WC run on Co₄SnU in No. 216, uniaxially strained by +1% along [111] finished: density of electronic states g(E) within roughly 0.2 eV on either side of the Fermi level = 1.261 states/eV per atom
PBEsol+DMFT run on AlMn₂Pt₃ in No. 99, using the Mn₂Au₃Al cell parameters finished: largest screened d-shell local moment in the paramagnetic phase = 3.978 Bohr magnetons, largest instantaneous d-shell moment m_inst = 4.076 Bohr magnetons
HSE06 run on AgCdHgBSe4 in I-4 finished: lattice parameter a = 5.774 Å, c-axis length = 11.51 Å, calculated density = 6.467 g/cm^3, nearest-neighbor distance averaged over all atoms = 2.298 Å, shortest Cd–neighbor distance in the first coordination shell = 2.654 Å, longest Cd bond length in the first coordination shell = 2.654 Å
PET-OMat-S (machine-learned potential) run on epsilon carbide (Fe₃C) finished: mean atomic volume = 10.1 Å³/atom; vs observed: Fe3C (Pnma): volume = 9.69 Å³/atom (240 K, diffraction)
SevenNet-l3i5 (machine-learned potential) run on Ag₃S₃TeV in No. 160 finished: ΔH_f = -0.36 eV per atom
rVV10 run on C₂₀H₁₇N₃O₃ in No. 1, under 0.5 GPa pressure (remark: doubtful) finished: effective mass of electrons = 4.31 mₑ
ωB97X run on C₄H₇BrINSe₂ in No. 9, using the C₄H₇BrINS₂ cell parameters finished: computed bandgap = 7.97 eV
r²SCAN run on MnNi₆Sn in No. 123 finished: magnetic moment = 0.79 Bohr magnetons per atom
SCAN run on H₄K₂Ni in No. 139 finished: computed bandgap = 1.66 eV
WC run on Zr2WMo in P4mm finished: computed bandgap = 0.00 eV
r2SCAN+SOC run on Ge₂La₃Sn₄ in No. 12, using the La₃Al₄Ge₂ cell parameters finished: density of electronic states g(E) within roughly 0.2 eV on either side of the Fermi level = 0.573 states/eV per atom
r²SCAN run on BIr₄Ni₂Ti₂ in No. 139 finished: mean atomic volume = 12.9 Å³/atom